Computed values

[r²SCAN] InNb2S4 [Imm2]: mean Bader charge on indium atoms = 0.73 e, mean Bader charge on niobium atoms = 1.64 e, mean Bader charge on sulfur atoms = -1.00 e
[r2SCAN+rVV10] BiS₂Y₄ [No. 63]: modulus of the sulfur nuclear quadrupole coupling e²Qq/h = 2.64 MHz, frequency of the uppermost S NQR line = 1.50 MHz
[r2SCAN+rVV10] S₈VZr₃ [No. 166]: mean Bader charge on zirconium atoms = 2.17 e, mean Bader charge on vanadium atoms = 1.66 e, mean Bader charge on sulfur atoms = -1.02 e
[r2SCAN+U] SrYPuO6 [P-31c]: mean Bader charge on strontium atoms = 1.70 e, mean Bader charge on yttrium atoms = 2.23 e, mean Bader charge on plutonium atoms = 2.74 e, mean Bader charge on oxygen atoms = -1.11 e
[r2SCAN+rVV10] C₁₂H₁₄Cl₂N₂O₂ [No. 15]: m* of holes at 8° from the normal to (001) = 2.4 m₀, hole eff. mass (8° from a) = 6.7 m₀, hole mass along the b-axis = 44 m₀
[r²SCAN] N₄SiTi₆ [No. 63]: elastic constant C11 = 346 GPa, elastic constant C12 = 166 GPa, elastic constant C13 = 148 GPa, elastic constant C22 = 350 GPa, elastic constant C23 = 139 GPa, elastic constant C33 = 394 GPa
[r²SCAN] Ca2Ni4SnSb3 [P-4m2], 121Sb Mössbauer spectrum: average isomer shift relative to InSb = 1.72 mm/s
[r2SCAN+U+rVV10] Cl₆In₂MnSn [No. 148]: modulus of the indium nuclear quadrupole coupling e²Qq/h = 11.9 MHz, frequency of the uppermost In NQR line = 1.98 MHz, Sn-site Vzz = 3.61 ×10²¹ V/m², electric field gradient asymmetry η at the tin nucleus = 0.04, Cl-site Vzz = 7.65 ×10²¹ V/m², electric field gradient asymmetry η at the chlorine nucleus = 0.06
[r²SCAN] O₁₂RaSr₃Ti₄ [No. 123]: Ra-site Vzz = 5.03 ×10²¹ V/m², electric field gradient asymmetry η at the radium nucleus = 0.00
[r2SCAN shifted to the HSE06 gap + spin-orbit coupling] As₂AuLa₂O [No. 12]: long-wavelength refractive index = 3.72, ε_inf = 13.8, index of refraction at 589 nm = 3.91, birefringence in the long-wavelength limit = 0.794, Δn(589 nm) = 0.687, direct absorption onset at α = 1 μm⁻¹ = 0.86 eV
[r2SCAN+rVV10] Ag₂Cl₆IRb [No. 1]: occupied Cl 3p band centre relative to the VBM = -2.61 eV
[r²SCAN] GaSnY [No. 156]: theoretical electronic band gap Eg with SOC included = 0.00 eV
[HSE] Ag₄Ba₂GeSn₃ [No. 115]: theoretical E_gap = 0.0 eV
[r²SCAN] CaP₂Pt₄ [No. 136]: reflectance at a wavelength of 450 nm = 44 %, reflectance at a wavelength of 550 nm = 54 %, reflectance at a wavelength of 633 nm = 57 %, reflectance at a wavelength of 650 nm = 58 %
[r2SCAN+rVV10] Ag₂Br₅Cs₂ [No. 123]: Ag-site Vzz = -3.62 ×10²¹ V/m², electric field gradient asymmetry η at the silver nucleus = 0.00
[r²SCAN] ErO₈P₂Rb₃ [No. 164]: average electron effective mass = 0.47 m₀
[r2SCAN+rVV10] C₁₄H₁₆FeN₂O₆ [No. 14]: hole mass mh along the layers = 8.8 m₀, density of states effective mass of holes = 5.3 m₀, hole effective density of states (Nv) at 300 K = 3.1e+20 cm^-3, energy separation to the next valence band of the same spin = 0.00 eV, absolute VBM↑–VBM↓ separation = 1.19 eV
[r2SCAN+rVV10] AgI [No. 216]: rate of change of the band gap with pressure = -0.6 meV/GPa, theoretical derivative of the band gap with respect to ln V = 0.02 eV, theoretical logarithmic volume derivative of the minimum direct bandgap = 0.02 eV, B = 32.2 GPa; vs experiment: bulk modulus 24.3 GPa (cubic ZnS type, mean cation polyhedral modulus, equals crystal's by symmetry)
[r²SCAN] CaGa₆Pt₃ [No. 11]: NN Pt–Ga separation = 2.50 Å, NN Ca–Ga separation = 3.04 Å
[r2SCAN+rVV10] K₂Np₃PbS₈ [No. 160]: Np-site μ_spin magnitude (incl. SOC) = 2.74 Bohr magnetons
[r²SCAN] MoO₄Sr [No. 63]: incompressibility = 48 GPa; vs experiment: MoO4Sr (scheelite, I41/a): bulk modulus 71 GPa (powder, 300 K, high-pressure x-ray diffraction)
[r²SCAN] MnPd₂ [No. 12]: net magnetization = 0.0 μB/atom
[r²SCAN] CPdV₂ [No. 194]: bare conduction-electron plasma energy Ep = 4.36 eV, lowest bare plasma energy over all polarisations = 3.47 eV, lowest volume plasmon energy Ep = 11.55 eV, −ε1/ε2 at 633 nm = 0.27, solar absorptance of an opaque sample = 37 %, light transmittance τv of a 10 nm layer = 18 %
[r²SCAN] BCrW [No. 51]: nearest-neighbour spacing d(B–B) = 1.96 Å, NN Cr–B separation = 2.14 Å, NN W–B separation = 2.34 Å
[r2SCAN+rVV10] K₂La₂Se₆U [No. 12]: electron occupation of the 5f subshell per uranium atom = 2.9, occupied U 5f band centre relative to the VBM = -0.58 eV, electron occupation of the 4p subshell per selenium atom = 4.7, occupied Se 4p band centre relative to the VBM = -2.06 eV
[r²SCAN] AuBa₃Ca [No. 221]: wavelength of the dip in reflectivity = 420 nm, reflectivity at the bottom of the spectral dip = 42 %
[r²SCAN] Ni12Sn3Te [P4/mmm]: electron occupation of the 3d subshell per nickel atom = 8.9, centre of gravity of the occupied Ni 3d states with respect to the Fermi energy = -1.90 eV, electron occupation of the 5s subshell per tin atom = 1.5, centre of gravity of the occupied Sn 5s states with respect to the Fermi energy = -8.70 eV, electron occupation of the 5p subshell per tin atom = 2.9, centre of gravity of the occupied Sn 5p states with respect to the Fermi energy = -4.67 eV
[r²SCAN] ScNbSnC [P-6m2]: small-sphere absorption in water over the 400–700 nm range = 15 μm²/μm³, small-sphere absorption in water over the 700–1350 nm range = 4.9 μm²/μm³
[HSE] CoNiRh [No. 11]: theoretical E_gap = 0.0 eV
[r2SCAN+rVV10] As₂SnSr₂ [No. 127]: mean atomic volume = 27 Å3/atom
[r²SCAN] sudburyite (PdSb) [No. 194]: NN Pd–Sb separation = 2.76 Å
[r²SCAN] YNi4Zn8 [I4/mmm]: bare conduction-electron plasma energy Ep = 5.15 eV, lowest bare plasma energy over all polarisations = 4.13 eV, lowest volume plasmon energy Ep = 13.46 eV, −ε1/ε2 at 633 nm = 0.14, solar absorptance of an opaque sample = 35 %, light transmittance τv of a 10 nm layer = 25 %